Compound	Symmetry	System	Functional	Volume per atom [Å³/atom]	measured
Sn3Np	P4/mmm, No. 123	-	MACE-MPA-0 (machine-learned potential)	26	Sn3Np (Pm-3m): volume = 24.77 Å³/atom (diffraction)
SnCd2MgO4	Imm2, No. 44	at p = 5 GPa	DFT-PBEsol	14	-
MoNb4Si3C8	P3m1, No. 156	+1.6% equibiaxial strain in (0001)	DFT-PBEsol	13	-
Al3PdSr	I4mm, No. 107	-	hybrid DFT (HSE06)	21	-
W4Al	I4/m, No. 87	-	vdW-DF-cx	15	-
W5Ti	C2/m, No. 12	-	hybrid DFT (HSE06)	16	-
AuRhMg4	Cmmm, No. 65	-	DFT-PBEsol	18	-
Pb4CdSe5	I4/mmm, No. 139	-1% equibiaxial strain in (110)	GFN1-xTB (tight binding)	25	-
Ir2Y7Te2	Imm2, No. 44	-	PET-OMAD-S (machine-learned potential)	26	-
AlRbAsH	P63mc, No. 186	-	hybrid DFT (HSE06)	23	-
SnSi7C3Ge5	R3m, No. 160	-	DFT-PBEsol	18	-
MnMoF5	C2/c, No. 15	-	DFT-PBEsol	14	-
Ta2Co	I4/mcm	-2% biaxial strain in the (110) plane	PET-MAD-S 1.6 (machine-learned potential)	15	unstrained Ta2Co (I4/mcm): volume = 15.49 Å³/atom (diffraction)
WCuBa2O6	I4/mmm, No. 139	-	DFT-PBEsol	13	WCuBa2O6 (I4/m): volume = 13.37 Å³/atom (diffraction)
CuAu7	Fmmm, No. 69	-	PET-OMat-S (machine-learned potential)	17	-
CuNiCo5	I4mm, No. 107	-	DFT-PBEsol	11	-